First-principles data

| Compound | Space group | System | measured | Functional | Volume per atom [Å3/atom] |
|---|---|---|---|---|---|
| zinc-blende ZnS | F-43m | - | volume 19.78 Å³/atom (diffraction) | DFT (PBE) | 20.2 |
| O3-RhNaO2 | - | - | volume 10.75 Å³/atom (diffraction) | PET-OMat-S (machine-learned potential) | 11.1 |
| ordered AlSb0.25As0.75 | I-42m, tetragonal | - | - | DFT (PBE) | 25.1 |
| AlRu2Nb | P4/mmm, tetragonal | - | AlRu2Nb (Fm-3m): volume 14.43 Å³/atom (diffraction) | DFT (PBEsol) | 14.4 |
| rutile GeO2 | - | -3.6% biaxial strain in the (001) plane | unstrained GeO2 (P42/mnm): volume 9.26 Å³/atom (diffraction) | DFT (PBEsol) | 9.0 |
| La3K2CsS6 | C2/m, monoclinic | - | - | DFT (PBEsol) | 29.6 |
| rock-salt NaI | - | - | volume 33.90 Å³/atom (diffraction) | DFT-LDA | 30.5 |
| alpha-Sn | - | - | volume 34.19 Å³/atom (diffraction) | GFN1-xTB (tight binding) | 34.4 |
| half-Heusler NiMgSb | F-43m, cubic | - | - | DFT (PBEsol) | 18.1 |
| AlBN2 | P-4m2 | -1% biaxial strain in the (110) plane | - | PET-OMAD-S (machine-learned potential) | 8.0 |
| HfTi2CN2 | I4mm, tetragonal | - | - | DFT (PBEsol) | 10.3 |
| B2PSb | R3m | - | - | revPBE+D3(BJ)+SOC | 14.3 |
| BiRbS2 | R-3m, rhombohedral | - | - | DFT (PBE) | 29.5 |
| Zn2CdS3 | I-4m2, tetragonal | - | - | rev-vdW-DF2 | 21.9 |
| Ba2N | R-3m, rhombohedral | at 0.5 GPa | Ba2N (R-3m) at ambient pressure: volume 35.03 Å³/atom (293 K, diffraction) | r2SCAN meta-GGA | 34.7 |
| ordered Cd0.5Zn0.5Se | P-4m2, tetragonal | at 2 GPa | - | PBEsol+D3 | 23.6 |
| hydrophilite (CaCl2) | - | - | volume 28.09 Å³/atom (diffraction) | DFT (PBE) | 28.9 |
| Al | Fm-3m | at 15 GPa | Al (Fm-3m) at ambient pressure: volume 16.60 Å³/atom (diffraction) | PBE+D4 | 13.9 |
| Ti2Ni3S2 | R-3m, rhombohedral | - | - | DFT (PBEsol) | 13.0 |
| LiSnP | P4/nmm | - | - | RPBE+D3 | 22.1 |
| Al5CuRuW | P4/mmm, tetragonal | - | - | DFT (PBE) | 14.4 |
| antifluorite SnMg2 | Fm-3m, cubic | -1.5% biaxial strain in the (001) plane | unstrained SnMg2 (Fm-3m): volume 25.80 Å³/atom (diffraction) | PET-MAD-S 1.6 (machine-learned potential) | 25.1 |
| ordered In0.75Ga0.25P | P-43m, cubic | - | - | DFT (PBEsol) | 24.0 |
| PbS | F-43m | - | PbS (Fm-3m): volume 25.91 Å³/atom (150 K, diffraction) | DFT (PBEsol) | 34.9 |